DFT results

[PBEsol+DMFT at 600 K with a fixed double counting] Y12Co6Ge [Im-3]: relative DMFT spectral weight of the magnetic ions at the poorer gap edge (taken as 0 for no gap or a gap set by a wide band) = 0.00 %
[r2SCAN meta-GGA] Ni3In [P63/mmc]: largest atom-resolved magnetic moment = 0.43 μB, magnetisation μ0M = 0.00 T, Fermi-level spin polarization magnitude = 0.00 %, magnetic energy difference ΔE = E_other − EFM (lowest-energy other order) = -5 meV per magnetic atom
[r2SCAN meta-GGA] Zr3S4 [Cmmm], (201) face: E_vac − EF = 3.6 eV
[r2SCAN+rVV10] YAlS3 [Ama2], (010) surface: E_surf = 0.1 J/m²
[r2SCAN+rVV10] Ca2IrO5 [Pnma]: formation enthalpy = -2.1 eV per atom
[HSE06 hybrid DFT] ZnMnTi2O6 [R3]: largest atom-resolved magnetic moment = 4.17 μB, magnetisation μ0M = 0.00 T, magnetic energy difference ΔE = E_other − EFM (lowest-energy other order) = -3 meV per magnetic atom
[r2SCAN meta-GGA] Co8Ir [I4/mmm]: modulus of rigidity = 104 GPa, modulus of elasticity = 268 GPa
[r2SCAN+U] HfV2O6 [Pbcn]: largest atom-resolved magnetic moment = 0.78 μB, magnetisation μ0M = 0.25 T, magnetic energy difference ΔE = E_other − EFM (lowest-energy other order) = 1.5 meV per magnetic atom
[r2SCAN+U+rVV10] Cu5O2(PO4)2 [P-1]: largest atom-resolved magnetic moment = 0.70 μB, magnetisation μ0M = 0.00 T, magnetic energy difference ΔE = E_other − EFM (lowest-energy other order) = -14.7 meV per magnetic atom
[r2SCAN meta-GGA] Co5Sn7 [I4mm]: modulus of rigidity = 65 GPa, modulus of elasticity = 161 GPa
[r2SCAN meta-GGA] FeBeB [Cmcm]: total magnetic moment per atom = 0.0 μB per atom
[r2SCAN meta-GGA] Gd3Ni8Sn4 [P63mc]: B0 = 119 GPa
[DFT (PBEsol)] LaCr2Si2C [P4/mmm]: formation enthalpy = -0.5 eV per atom
[r2SCAN meta-GGA] Ce2Mn3Cu9As7 [P-6]: volume = 16 Å³ per atom [lab value: volume = 16.21 Å³/atom (173 K, diffraction)]
[r2SCAN+rVV10] Mn2Se3 [R-3]: formation enthalpy = -0.8 eV per atom
[r2SCAN meta-GGA] Mn6Ni16P7 [Fm-3m]: largest atom-resolved magnetic moment = 3.81 μB, magnetisation μ0M = 0.00 T, Fermi-level spin polarization magnitude = 0.00 %, magnetic energy difference ΔE = E_other − EFM (lowest-energy other order) = -9 meV per magnetic atom
[r2SCAN meta-GGA] RbIn4 [I4/mmm]: volume = 31 Å³ per atom
[r2SCAN meta-GGA] A15 Nb3Pt: total magnetic moment per atom = 0.0 μB per atom
[r2SCAN meta-GGA] Ba2LaFe3O9 [P-3m1]: theoretical density = 6.63 g/cc, E_compound − E_competing phases = 23 meV/atom, E_coh = 5.58 eV per atom
[LAK] Sr2CaP2 [Cmc21]: theoretical density = 3.03 g/cc, E_compound − E_competing phases = 29 meV/atom
[the RPA on formation and cohesion (on r2SCAN's orbitals)] Sr4Pd3Ge [Pmm2]: RPA atomization energy per atom = 3.18 eV per atom, E_f (RPA) = -0.59 eV per atom
[r2SCAN+rVV10] InMo3Te3 [P63/m]: theoretical density = 7.32 g/cc, E_compound − E_competing phases = -8 meV/atom, E_coh = 4.27 eV per atom
[r2SCAN meta-GGA] fcc aluminum: total magnetic moment per atom = 0.0 μB per atom
[r2SCAN meta-GGA] Al4SiC4 [Pnma]: total magnetic moment per atom = 0.0 μB per atom
[r2SCAN+rVV10] CsDyCdSe3 [Cmcm] (remark: 4f moments left out): total magnetic moment per atom = 0.0 μB per atom
[HSE06 hybrid DFT] Ga4SnSb2Te [I-42m]: computed lowest direct bandgap = 0.79 eV
[r2SCAN+rVV10] Ba(C6H4O2N)(NO3) [P-1]: volume = 11 Å³ per atom [lab value: volume = 11.75 Å³/atom (295 K, diffraction)]
[r2SCAN meta-GGA] YAl3N4 [Cm], (10-1) face: E_surf = 1.4 J/m²
[the RPA on formation and cohesion (on r2SCAN's orbitals)] CoNiSi [Pnma] (remark: from ferromagnetic hcp Co): E_f (RPA) = -0.323 eV per atom
[HSE06 hybrid DFT] CsNa2Sb [Pmmn]: computed lowest direct bandgap = 1.02 eV, computed E_gap with SO coupling = 0.92 eV
[r2SCAN meta-GGA] SrZn2N2 [P-3m1], (10-11) face: E_surf = 0.7 J/m²
[r2SCAN meta-GGA] Ti2Si [I4/mcm], (001) face: E_surf = 2.4 J/m²